Simulation summary

crystal & symmetry & system & theory & theoretical band-gap energy [eV] & experiment \\
\hline
4H-SiC & P63mc, hexagonal & -0.5% biaxial strain in the (10-10) plane & HSE06@PBE & 3.17 & unstrained SiC (4H, P63mc): band gap 3.2 eV (scanning tunnelling spectroscopy) \\